Simulation summary

According to LDA, hexagonal GaB5N6 (P-62m) (-2.4% biaxial strain in the (11-20) plane, other dimensions held) has a direction-averaged hole mass mh (harmonic mean) of 0.914 m_0. According to EAM (force field), monoclinic Cu3Ni2 (C2/m) (+0.75% biaxial strain in the (100) plane) has a strain energy of 1.022 meV per atom and an average in-plane stress (σxx + σyy)/2 (tensile > 0) of 1.859 GPa. At the PBEsol level, orthorhombic InScN2 (Pmn21) (+2.4% uniaxial strain along [001]) shows a lowest zone-center optical phonon frequency (negative if imaginary) of 92.93 cm^-1, a ⟨ε∞⟩ of 7.016 and a n∞ (orientational average) of 2.649. At the PBE0@PBE level, antifluorite Sr2Si shows a theoretical lowest direct band-gap energy E_dir of 1.435 eV. At the LDA level, monoclinic SnGeSi4O12 (C2) (remark: doubtful: it includes the strain energy of another functional's geometry) shows a formation enthalpy of -2.6 eV/atom. According to rigid-ion Morse (force field), orthorhombic TiZrO4 (Pnc2) has an atomic volume of 12 Å³/atom. At the PW91 level, tetragonal Al2NiRh (P4/mmm) (+2.4% uniaxial strain along [001], other dimensions held) shows a density of electronic states g(E) within roughly 0.2 eV on either side of the Fermi level of 0.438 states/eV per atom, an average Fermi velocity of 4.621 10⁵ m/s, a strain energy of 5.197 meV per atom and a uniaxial stress (tension positive) of 5.152 GPa. At the PBEsol level, tetragonal NbZrSr2O6 (P4/mmm) shows a mass density of 5.581 g/cm³, a mean nearest-neighbour distance of 2.193 Å, a lattice parameter along the a axis of 4.074 Å, a c-axis lattice parameter of 8.164 Å and a mean bond length between the Nb site and its 5 nearest neighbours of 2.021 Å. According to PBE, monoclinic In2GeSiO7 (Cm) has a B0 of 130 GPa. According to PBE, akimotoite (MgSiO3) (+3% biaxial strain in the (0001) plane, other dimensions held) has a theoretical lowest direct band-gap energy E_dir of 5.050 eV. Measurements on unstrained MgSiO3 (enstatite, Pbca) find a band gap of 8.8 eV (300 K, normal-incidence specular reflectance). According to r2SCAN+rVV10, trigonal PtIrP2F2 (P3m1) (at 1.5 GPa) has a density of electronic states g(E) within roughly 0.2 eV on either side of the Fermi level of 0.497 states/eV per atom. According to AM05, cubic PbAsO3 (Fm-3m) has an atomic volume of 12 Å³/atom. According to LDA, trigonal SiGe (P3m1) (+2.4% uniaxial strain along [11-20]) has a strain energy of 5.653 meV per atom and a uniaxial stress (tension positive) of 3.618 GPa. At the SevenNet-0 (machine-learned potential) level, hexagonal NiCoPd2 (P-6m2) shows a B0 of 156 GPa. According to PBEsol, orthorhombic Ni3Ir (Pmm2) (remark: without LO-TO splitting) has a highest phonon wavenumber at q = 0 (without LO–TO splitting) of 275 cm^-1. At the PBE level, trigonal AlB2P2Sb (P3m1) (at 10 GPa) shows an atomic volume of 16 Å³/atom. At the PBE level, Cd2ZnF6 (Immm) (at 12 GPa) shows a theoretical E_gap of 3.3 eV. At the r²SCAN level, trigonal PdCo (P3m1) shows a density of electronic states g(E) within roughly 0.2 eV on either side of the Fermi level of 0.796 states/eV per atom, a spin polarisation of the electronic states near the Fermi level of -66.82 % and a maximum spin magnetic moment on a single atom of 2.183 Bohr magnetons. In experiments on PdCo (alloy, Fm-3m), the ordered moment is 2 μB (for Co, neutron diffuse scattering). According to RPBE, a 2D sheet of MoSe2 (on the lattice of MoS2) has a CBM depth below vacuum of 3.7 eV. According to PBEsol, AgAuMn2As2 (P-4m2) (on the lattice of AgCuMn2As2) has a net magnetic moment μ of 1.1 Bohr magnetons per atom. According to r²SCAN, tetragonal NbScBa2O6 (P4/mmm) (+3% uniaxial strain along [110]) has a lattice parameter along the a axis of 4.164 Å, a c-axis lattice parameter of 8.250 Å, a mass density of 5.908 g/cm³, a mean nearest-neighbour distance of 2.184 Å, a shortest center-to-vertex distance in the Sc coordination polyhedron of 2.082 Å and a largest Sc–ligand distance in the first coordination shell of 2.195 Å. According to PET-OMat-S (machine-learned potential), Pb2TiRuO6 (P4/mmm) has an atomic volume of 13 Å³/atom. According to HSE06+D3(BJ), orthorhombic BiSbS2I2 (Pmn21) (+1% uniaxial strain along [100]) has a theoretical lowest direct band-gap energy E_dir of 2.350 eV. According to PBE, beta-WSi2 (-1.5% biaxial strain in the (0001) plane) has a strain energy of 8.388 meV per atom and an average in-plane stress (σxx + σyy)/2 (tensile > 0) of -6.581 GPa.